Formula, Space group, Case, Functional, Remark, Result, lab value
CdPb3SSe3, "Immm, orthorhombic", "ordered, space group Imm2, 42% unlike pairs", MS2, doubtful: it includes the strain energy of another functional's geometry, E − E(Amm2 ordering) 0.519 meV/atom, -
Na3Mn2BiO6, C2, +2.25% biaxial strain in the (001) plane, DD-r2SCANH, -, magnetic moment per atom 0.00 μ_B/atom, -
NbIrSi, "Pnma, orthorhombic", -, DFT (PBEsol), -, electronic density of states near the Fermi level (within about 0.4 eV) 0.392 states/eV per atom; Hill-averaged shear modulus G_H 131.7 GPa; polycrystalline Young's modulus (Hill) 338.7 GPa; ν_H 0.286; polycrystalline P-wave velocity 6.087 km/s; transverse acoustic velocity v_T in polycrystalline form 3.333 km/s, -
MoCu3, Pmmm, -, optB88-vdW, -, electronic density of states near the Fermi level (within about 0.2 eV) 0.628 states/eV per atom; mean Fermi velocity ⟨v_F⟩ 3.685 10⁵ m/s, -
Ag4InSn2Sb, "Pmm2, orthorhombic", -, DFT (r2SCAN), doubtful: it relaxed to a cell whose proportions differ from the given one's by over 8%, electronic density of states near the Fermi level (within about 0.2 eV) 0.353 states/eV per atom, -
pyrochlore bismuth stannate, -, (110) in-plane biaxial strain of -1%, hybrid DFT (HSE06), -, atomic volume 13.4 A^3/atom, -
Sn6TeSe, "Pmm2, orthorhombic", (010) in-plane biaxial strain of +1.6%, DFT (r2SCAN), -, electronic density of states near the Fermi level (within about 0.4 eV) 0.358 states/eV per atom; energy relative to the unstrained structure 2.239 meV/atom; mean in-plane stress (negative in compression) 1.547 GPa, -
BaCu2O2, "I41/amd, tetragonal", (001) in-plane biaxial strain of +3%, CHGNet 0.3.0 (machine-learned potential), -, energy relative to the unstrained structure 7.090 meV/atom; mean in-plane stress (negative in compression) 2.006 GPa, -
C15 erbium dialuminide, -, -, DFT (PBEsol), doubtful, electronic density of states near the Fermi level (within about 0.2 eV) 2.434 states/eV per atom, -
Ru2AgNiAl4, "P4mm, tetragonal", -, hybrid DFT (HSE06), -, electronic density of states near the Fermi level (within about 0.2 eV) 0.280 states/eV per atom; Hill-averaged shear modulus G_H 85.75 GPa; polycrystalline Young's modulus (Hill) 217.6 GPa; C11 293.2 GPa; C12 115.7 GPa; C13 108.5 GPa, -
tin monoxide, "Pmn21, orthorhombic", applied [001]–[010] shear of +1.8%, rev-vdW-DF2, -, m_h* (harmonic average over directions) 0.883 mₑ; energy relative to the unstrained structure 0.249 meV/atom; tangential stress 0.235 GPa, -
gallium vanadate, "C2/m, monoclinic", with the lattice vectors of GaNbO4, SCAN, -, calculated bandgap energy 2.35 eV, -
CaAuSb, "P63mc, hexagonal", (10-10) in-plane biaxial strain of +1.6%, PET-OMat-S (machine-learned potential), -, atomic volume 26.0 A^3/atom, unstrained CaAuSb (P63/mmc): volume 23.85 Å³/atom (diffraction)
B7As3Sb4, R3, -, PET-OMat-S (machine-learned potential), -, atomic volume 16.4 A^3/atom, -
Mg3RuPd2InGa2, Amm2, -, HISS, -, electronic density of states near the Fermi level (within about 0.2 eV) 0.253 states/eV per atom, -
Ag2HgGeS4, "I-42m, tetragonal", -, PET-OMAD-S+D3(BJ) (machine-learned potential), -, atomic volume 21.7 A^3/atom, -